monoclinic ordered Ga1.5Al0.5O3 in Cm, -0.5% biaxial strain in the (001) plane
functional: HSE06@PBE
calculated smallest direct gap: 4.589 eV
observed: Ga1.5Al0.5O3 (alloy, monoclinic beta, C2/m): band gap = 5.15 eV (film, XPS energy loss onset)